| Crystal | Space group | System | Theory | Remark | Result | experiment |
|---|---|---|---|---|---|---|
| tetragonal NaN₃ (sodium azide) | I4/mcm, #140 | - | DFT (PBEsol) | without LO-TO splitting | highest optical phonon frequency at Γ 2115 cm^-1 | - |
| monoclinic Ba3 Cl2 I1 P3 Sr3 | Cm, #8 | -3.6% biaxial strain in the (001) plane, other dimensions held | hybrid DFT (HSE06) | - | theoretical band gap 1.89 eV | - |
| Sn3S2Se4 | Cm | - | r2SCAN+D3(BJ) | doubtful | me* 0.36 mₑ | - |
| La5ScIn2N2 | I4/mmm | - | HISS | without LO-TO splitting | highest optical phonon frequency at Γ 431 cm^-1 | - |
| tetragonal As2 In3 Li1 Te2 | P4̄m2, #115 | - | PET-OMat-S (machine-learned potential) | - | mean atomic volume 31.7 Å³ per atom | - |
| monoclinic K2 S4 Sr1 Zn2 | C2/m, #12 | - | hybrid DFT (HSE06) | - | E_f -1.38 eV per atom | - |
| monoclinic Ba4 S8 Si1 Sn1 | Pm, #6 | - | MS1 | doubtful: the cell and its end members may not have kept one structure | energy of mixing ΔE_mix (reference states: Ba₂SiS₄ and Ba₂SnS₄, both in space group P21/m) 7.939 meV/atom | - |
| tetragonal Co1 Si6 Sr1 | P4/mmm, #123 | - | WC | - | density of states N(E) averaged over approximately EF ± 0.2 eV 0.275 states/eV per atom | - |
| trigonal Co1 O6 Pb1 Ru1 | P312, #149 | at 8 GPa | MACE-MPA-0 (machine-learned potential) | - | lowest zone-centre optic mode frequency (negative when imaginary) 65.02 cm^-1 | - |
| tetragonal Mg2 N2 Zn1 | I4/mmm, #139 | +2% uniaxial strain along [100], other dimensions held | PBE0-1/3 | - | theoretical band gap 2.55 eV | - |
| tetragonal Pd2 Sc1 Zn1 | P4/mmm, #123 | - | DFT (LDA) | - | theoretical band gap 0.00 eV | - |
| Ta3Ir6CuAu2 | Immm | - | DFT (PBEsol) | - | mean atomic volume 15.0 Å³ per atom | - |
| SrN6 | Fddd | - | SCAN0 | - | theoretical band gap 5.94 eV | - |
| tetragonal As1 B2 P1 | P4̄m2, #115 | - | LDA (VWN) | - | theoretical direct band gap 1.323 eV | - |
| monoclinic Ac1 Na2 S4 Y1 | P2/m, #10 | at 6 GPa | DFT (r2SCAN) | without LO-TO splitting | highest optical phonon frequency at Γ 303 cm^-1 | - |
| InBPSb | R3m | - | HISS | - | mean atomic volume 21.1 Å³ per atom | - |
| monoclinic Al2 In3 Sb1 Te6 | C2/m, #12 | - | r2SCAN+SOC | doubtful: it includes the strain energy of another functional's geometry | E_f -0.28 eV per atom | - |
| monoclinic Cu2 Pd1 | C2/m, #12 | -1.2% uniaxial strain along [100] | r2SCAN+D3(BJ)-ATM | - | mean atomic volume 12.6 Å³ per atom | - |
| monoclinic SnO₂ (stannic oxide) | Cc, #9 | - | MS-PBEl | - | E_f -1.23 eV per atom | SnO2 (tetragonal, P42/mnm): formation enthalpy -580.7 kJ/mol (298 K) |
| monoclinic Mg2 S1 Se4 Te1 Zn4 | C2/m, #12 | - | DFT (LDA) | - | mean atomic volume 19.1 Å³ per atom | - |
| orthorhombic Al1 Co8 Ga1 La2 | Immm, #71 | - | DFT (PBEsol) | - | mean atomic volume 14.4 Å³ per atom | - |
| hexagonal K1 P1 Zn1 | P6₃/mmc, #194 | on the lattice of RbZnP | MACE-MPA-0 (machine-learned potential) | without LO-TO splitting | highest optical phonon frequency at Γ 264 cm^-1 | - |
| Sc2GeO | P63/mmc | - | DFT (PBEsol) | - | lowest zone-centre optic mode frequency (negative when imaginary) 85.79 cm^-1; basal-plane resistivity due to electron-phonon scattering at room temperature 30.77 uOhm cm; ρph(300 K) along c 48.38 uOhm cm; electron-phonon coupling constant λ 0.586; electron MFP at room temperature 3.967 nm | - |
| NbWV4 | F-43m | on the lattice of MnWV4 | MACE-MPA-0 (machine-learned potential) | without LO-TO splitting | highest optical phonon frequency at Γ 308 cm^-1 | - |
| MgCuSe2 | Cm | - | PET-OMat-S (machine-learned potential) | without LO-TO splitting | highest optical phonon frequency at Γ 275 cm^-1 | - |
| ScVO4 | P2/c | at 6 GPa | DFT (r2SCAN) | - | mean atomic volume 9.8 Å³ per atom | ScVO4 (I41/amd) at ambient pressure: volume 11.79 Å³/atom (296 K, diffraction) |
| tetragonal Al1 Ta8 | I4/mmm, #139 | +0.5% biaxial strain in the (001) plane | DFT (r2SCAN) | - | lowest zone-centre optic mode frequency (negative when imaginary) 63.71 cm^-1 | - |
| rhombohedral MgGeO₃ (magnesium metagermanate) | R32, #155 | - | DFT (r2SCAN) | - | E_f -2.28 eV per atom | MgGeO3 (phase not stated): formation enthalpy -1208.3 kJ/mol, or -2.5046 eV/atom (298 K) |
| Cs2N3Br | P4/mbm | - | HSE06+BSE | - | electron–hole binding energy of the lowest direct excitonic state 2.485 eV; index of refraction n at a wavelength of 589 nm accounting for electron-hole attraction 1.799 | - |
| trigonal Ga1 N3 Sc1 Y1 | P3m1, #156 | +1% uniaxial strain along [1-100] | DFT (PBEsol) | - | energy difference ΔE with respect to the unstrained lattice 0.623 meV/atom; uniaxial tensile stress (negative in compression) 1.738 GPa | - |
| rhombohedral Nb1 Ru3 | R3̄m, #166 | - | hybrid DFT (HSE06) | - | mean atomic volume 14.2 Å³ per atom | - |
| orthorhombic ordered Al₀.₃₇₅In₀.₆₂₅ | Amm2, #38 | - | DFT (PBEsol) | - | E_f 0.15 eV per atom | - |